Compound, Space group, Case, expt., Method, Remark, Result
cubic Ba1 Cr1 O6 Sn1 Sr1, "F-43m, No. 216", -, -, r²SCAN+SOC, -, net magnetic moment 0.20 μB/atom
WSSe, P3m1, -, "WSSe (alloy, P63/mmc): optical gap = 1.77 eV (1 layer, micro-photoluminescence peak)", HSE06+D3(BJ), -, calculated smallest direct gap 1.586 eV
cubic Sb4 U3, "I-43d, No. 220", "(111) biaxial strain, ε∥ = +2.4%, ε⊥ = 0", -, GGA-PBEsol, -, mean distance to the nearest neighbour 3.096 Å; shortest distance from U to its first shell of neighbours 3.094 Å; longest distance from U to its first shell of neighbours 3.216 Å
tetragonal Ni1 O2 Rb3, "P42/mnm, No. 136", +2.25% [110] uniaxial strain, -, r²SCAN-L, -, net magnetic moment 0.17 μB/atom
BaSrMgS2I2, I4mm, -, -, HSE06, -, calculated band gap 3.21 eV
trigonal Bi4 In1 Se7, "P-3m1, No. 164", (0001)-plane biaxial strain: -1%, -, r²SCAN+D3(BJ), "doubtful: the average over energy may be far from the value at the Fermi level itself, and can even change the other way", density of states within about 0.4 eV of the Fermi level 0.232 states/eV per atom
triclinic C22H10Cl4N2, "P-1, No. 2", at a pressure of 1.5 GPa, "C22H10Cl4N2 (P-1) at ambient pressure: volume = 12.57 Å³/atom (174 K, diffraction)", HSE06+D3, -, volume 11.3 Å³/atom
ScIrRuB2, I-4m2, -, -, MACE-MPA-0 (machine-learned potential), -, shear modulus (Hill average) 85.57 GPa; Young's modulus (Hill average) 221.5 GPa; elastic constant C11 291.3 GPa; elastic constant C12 139.3 GPa; elastic constant C13 139.2 GPa; elastic constant C33 215.7 GPa
hexagonal Si2 Zr1, "P6222, No. 180", -, "Si2 Zr1 (orthorhombic, Cmcm): formation enthalpy = -159.4 kJ/mol, or -0.5507 eV/atom (298 K)", HSE06, -, formation energy -0.55 eV/atom
orthorhombic Re3 Ta1 Ti1, "Fmm2, No. 42", at a pressure of 20 GPa, -, PBEsol+DMFT, -, largest lasting moment of a d shell in the paramagnet 0.069 μB; largest instantaneous moment of a d shell 1.596 μB; mass enhancement of the quasiparticles 1.022
tetragonal Co1 Ga1 Zr4, "P4/mcc, No. 124", -, -, r²SCAN, -, volume 19.5 Å³/atom
Ag2CdSiS2Se2, C2, -, -, PET-MAD-S 1.6 (machine-learned potential), -, shear modulus (Hill average) 14.54 GPa; Young's modulus (Hill average) 39.94 GPa; Poisson's ratio (Hill average) 0.373; longitudinal speed of sound in a polycrystal 3.779 km/s; transverse speed of sound in a polycrystal 1.700 km/s; elastic Debye temperature 198.3 K
tetragonal Co2 O5 Sr2, "P4/mmm, No. 123", -, Co2 O5 Sr2 (Ima2): volume = 13.36 Å³/atom (diffraction), r²SCAN, -, volume 12.5 Å³/atom
tetragonal C4H8I4Sn, "P-421c, No. 114", at a pressure of 6 GPa, -, r²SCAN+D3(BJ), -, change in volume -21.37 %
hexagonal Cu2 Mg3 Pt1 Y3, "P-62m, No. 189", at a pressure of 8 GPa, -, GGA-PBEsol, -, calculated band gap 0.00 eV
cubic Au1 Mn4 Ta1, "F-43m, No. 216", -, -, MACE-MPA-0 (machine-learned potential), -, longitudinal speed of sound in a polycrystal 4.725 km/s; transverse speed of sound in a polycrystal 2.478 km/s; elastic Debye temperature 349.9 K
monoclinic Al1 Nb1 O6 Sr2, "C2/m, No. 12", -, -, GGA-PBEsol, without LO-TO splitting, highest zone-center phonon frequency 835 cm-1
GaLuO3, R3m, -, -, rev-vdW-DF2, -, mean electron effective mass 0.24 m_e
trigonal Ge1 In1 La1 N2 O2, "P3m1, No. 156", -, -, GGA-PBEsol, -, lowest optical phonon at the zone centre (negative if imaginary) 76.22 cm⁻¹
monoclinic O8 Sb2 Sr1 Ti1, "C2/c, No. 15", -, -, GGA-PBEsol, -, volume 15.1 Å³/atom
YGaH6, Fm-3m, -, -, HSE06, -, density 2.405 g/cm³; mean distance to the nearest neighbour 1.779 Å; lattice constant a 7.691 Å; mean distance from the H site to its 2 nearest neighbours 1.923 Å
monoclinic Al2 Co3 Ni1, "Cm, No. 8", (100)-plane biaxial strain: -1.6%, -, PBEsol+DMFT, -, calculated band gap 0.00 eV
Hg8Ag, I4/mmm, -, -, GGA-PBEsol, -, volume 22.2 Å³/atom
SrCaNI, P-6m2, -, -, r²SCAN, -, formation energy -1.41 eV/atom
rhombohedral Au1 Ca2 Cl1 O2, "R-3m, No. 166", (0001)-plane biaxial strain: -2%, -, HSE06, doubtful, hole mass (harmonic mean over directions) 2.707 m_e
hexagonal Al3 Pt2 U1, "P6/mmm, No. 191", -, -, PBEsol+SOC, not the ground state, "density of states within about 0.2 eV of the Fermi level 1.167 states/eV per atom; largest spin moment on one atom 1.227 μB; largest orbital moment on one atom, in size 1.688 μB"
tetragonal Mn1 Pd6 Rh1, "P4/mmm, No. 123", -, -, PBEsol+SOC, doubtful, "density of states within about 0.4 eV of the Fermi level 1.340 states/eV per atom; largest spin moment on one atom 3.789 μB; largest orbital moment on one atom, in size 0.055 μB"
AuZn2Ge, P4/mmm, -, -, RPA@r²SCAN, -, formation energy 0.06 eV/atom
AgH2PO4, Fdd2, -, -, r²SCAN, -, calculated smallest direct gap 3.445 eV
MgBAsO5, P3121, -, -, MACE-MPA-0 (machine-learned potential), without LO-TO splitting, highest zone-center phonon frequency 1177 cm-1
orthorhombic Ni5 Si1, "Cmmm, No. 65", (001)-plane biaxial strain: +0.8%, -, GGA-PBEsol, -, longest distance from Si to its first shell of neighbours 2.466 Å; strain normal to the (001) plane -1.040 %
PtAu4, Immm, -, -, GGA-PBEsol, -, calculated band gap 0.00 eV